formula & symmetry & case & functional & remark & result & observed \\
\hline
CdLaHg$_{4}$ & No. 123 & - & AM05+SOC & - & D(E) averaged from about 0.2 eV below to about 0.2 eV above E$_{F}$ 0.603 states/eV per atom & - \\
V2Ir3Mg & P4/mmm & on the lattice of V2Ir3Al & DFT-LDA & - & D(E) averaged from about 0.2 eV below to about 0.2 eV above E$_{F}$ 0.924 states/eV per atom & - \\
FeMn$_{2}$CrZr$_{2}$ & No. 12 & - & vdW-DF-cx & doubtful & D(E) averaged from about 0.2 eV below to about 0.2 eV above E$_{F}$ 0.864 states/eV per atom; spin polarization near the Fermi level 9.87 %; highest spin moment of any atom 1.919 μB & - \\
InSc$_{2}$LuN & No. 123 & - & AM05 & - & D(E) averaged from about 0.2 eV below to about 0.2 eV above E$_{F}$ 0.440 states/eV per atom & - \\
Ta2NbMoC3 & R3m & - & HSE06 hybrid DFT & - & D(E) averaged from about 0.2 eV below to about 0.2 eV above E$_{F}$ 0.359 states/eV per atom & - \\
IrCa$_{2}$ & No. 225 & - & DFT-LDA & - & D(E) averaged from about 0.2 eV below to about 0.2 eV above E$_{F}$ 0.793 states/eV per atom; mean magnitude of the group velocity on the Fermi surface 3.853 10⁵ m/s & - \\
Zn$_{6}$NbZr & No. 123 & - & LDA (VWN) & - & D(E) averaged from about 0.2 eV below to about 0.2 eV above E$_{F}$ 0.528 states/eV per atom & - \\
ordered TaW$_{0.5}$Mo$_{0.5}$C$_{2}$ & No. 156 & in the unit cell of Ta$_{2}$WMoN$_{4}$ & GGA-PBEsol & - & D(E) averaged from about 0.2 eV below to about 0.2 eV above E$_{F}$ 0.599 states/eV per atom & - \\
Ta3RuCd2 & P4/mmm & - & r2SCAN-L & - & D(E) averaged from about 0.2 eV below to about 0.2 eV above E$_{F}$ 0.869 states/eV per atom & - \\
Zr$_{2}$N & No. 136 & - & HSE06 hybrid DFT & - & D(E) averaged from about 0.2 eV below to about 0.2 eV above E$_{F}$ 0.326 states/eV per atom & - \\
Sc2Cu3Zn & P-3m1 & - & SG4 & - & D(E) averaged from about 0.2 eV below to about 0.2 eV above E$_{F}$ 0.615 states/eV per atom & - \\
Zn$_{2}$Pt$_{2}$Ba & No. 139 & shear strain of +3.38% between the [100] and [001] directions & WC & - & D(E) averaged from about 0.2 eV below to about 0.2 eV above E$_{F}$ 0.377 states/eV per atom & - \\
Al$_{2}$Fe$_{7}$ & No. 164 & at 3 gigapascals & r2SCAN meta-GGA & - & D(E) averaged from about 0.2 eV below to about 0.2 eV above E$_{F}$ 0.492 states/eV per atom; spin polarization near the Fermi level -38.57 %; highest spin moment of any atom 2.619 μB & - \\
WC-type NbN & - & at 2.5 gigapascals & r2SCAN meta-GGA & - & D(E) averaged from about 0.2 eV below to about 0.2 eV above E$_{F}$ 0.090 states/eV per atom; Voigt–Reuss–Hill shear modulus 231.5 GPa; VRH-averaged elastic modulus E 567.0 GPa; single-crystal elastic constant C11 617.4 GPa; single-crystal elastic constant C12 224.8 GPa; single-crystal elastic constant C13 146.4 GPa & NbN (hexagonal epsilon-NbN, P63/mmc) at ambient pressure: shear modulus = 200.5 GPa (ceramic, 300 K, ultrasonic interferometry); NbN (ε, hexagonal, P63/mmc) at ambient pressure: Young's modulus = 480 GPa \\
HfTiO & P3m1 & - & r2SCAN meta-GGA & - & D(E) averaged from about 0.2 eV below to about 0.2 eV above E$_{F}$ 0.275 states/eV per atom; mean magnitude of the group velocity on the Fermi surface 5.265 10⁵ m/s & - \\
AuNb$_{2}$C & No. 160 & - & HSE12s & - & D(E) averaged from about 0.2 eV below to about 0.2 eV above E$_{F}$ 0.561 states/eV per atom; mean magnitude of the group velocity on the Fermi surface 4.733 10⁵ m/s & - \\